Q: What does SCAN+rVV10 give for CaAg6Si2 [P4/mmm]?
A: The average volume per atom is 17.9 A^3/atom.

Task: estimate the PET-OMat-S (machine-learned potential) result for TaNbW4Mo2 [P-4m2, tetragonal].
Answer: average volume per atom 16.5 A^3/atom

Task: estimate the HSE06 result for W3Au [Pm-3n] (-1.6% uniaxial strain along [111]).
Answer: average volume per atom 16.0 A^3/atom

Q: What does r²SCAN+D3(BJ) give for Mg5Zr4 [I4/mmm, tetragonal]?
A: The average volume per atom is 22.3 A^3/atom.

Q: What does SevenNet-l3i5 (machine-learned potential) give for RuCo2Al3 [P4/mmm, tetragonal]?
A: The average volume per atom is 12.4 A^3/atom.

Task: estimate the MACE-MPA-0 (machine-learned potential) result for Mg3CdZnSeTe4 [Cm, monoclinic].
Answer: average volume per atom 32.5 A^3/atom

Q: What does PET-OMat-S (machine-learned potential) give for Cu2SiSe3 [Cc, monoclinic]?
A: The average volume per atom is 21.3 A^3/atom.

Q: What does r²SCAN give for Ni2Au2Sn3 [Amm2]?
A: The average volume per atom is 19.1 A^3/atom.

Q: What does r²SCAN give for Nb5Ni2 [I4/mmm, tetragonal]?
A: The average volume per atom is 15.9 A^3/atom.

Q: What does PET-OMat-S (machine-learned potential) give for Gd4SnPTe2 [Imma, orthorhombic] (C2/m configuration, 62% heteroatomic pairs)?
A: The average volume per atom is 29.1 A^3/atom.

Task: estimate the HSE06 result for ZnAl2SnN4 [Pm, monoclinic] (Pm configuration, 62% heteroatomic pairs).
Answer: average volume per atom 11.9 A^3/atom

Task: estimate the r²SCAN result for Mo2TaNbAs6 [Cm] (at 6 GPa).
Answer: average volume per atom 17.5 A^3/atom

Q: What does HSE06 give for Ca2LaPt2PdGa3 [Amm2] (at 6 GPa)?
A: The average volume per atom is 19.4 A^3/atom.

Q: What does r²SCAN give for LaReIn5 [P4/mmm, tetragonal]?
A: The average volume per atom is 24.8 A^3/atom.

Task: estimate the HSE06 result for tetragonal rutile SnO2.
Answer: average volume per atom 12.1 A^3/atom
As measured, SnO2 (P42/mnm) has a volume of 11.97 Å³/atom (diffraction).

Task: estimate the PET-OMat-S+D3(BJ) (machine-learned potential) result for Cu2CdSiTe4 [C2, monoclinic].
Answer: average volume per atom 27.4 A^3/atom

Task: estimate the PBEsol result for MgGa2S4 [R3m, rhombohedral].
Answer: average volume per atom 19.2 A^3/atom
Experimentally, MgGa2S4 (C2/c) has a volume of 20.81 Å³/atom (diffraction).

Q: What does r²SCAN+D3(BJ) give for C6H3F5O3Se [P-1, triclinic] (external pressure of 1 GPa)?
A: The average volume per atom is 10.6 A^3/atom.

Task: estimate the LDA result for Pt2Ga2Sn [P-3m1].
Answer: average volume per atom 17.7 A^3/atom

Q: What does MACE-MPA-0 (machine-learned potential) give for Mg2ZnAl [P2_1/m, monoclinic] (P21/m configuration, 100% heteroatomic pairs)?
A: The average volume per atom is 19.0 A^3/atom.

Task: estimate the r²SCAN+rVV10 result for Nb3S2 [I4/mmm, tetragonal].
Answer: average volume per atom 17.3 A^3/atom

Q: What does PBEsol give for MgLu2B6 [P6/mmm] (P6/mmm order with 33% unlike pairs)?
A: The average volume per atom is 10.5 A^3/atom.

Task: estimate the PBEsol result for alpha-TiPd.
Answer: average volume per atom 15.1 A^3/atom
Experimentally, TiPd (Pm-3m) has a volume of 16.08 Å³/atom (diffraction).

Task: estimate the rVV10 result for C7H5NTe5 [P-1, triclinic].
Answer: average volume per atom 17.3 A^3/atom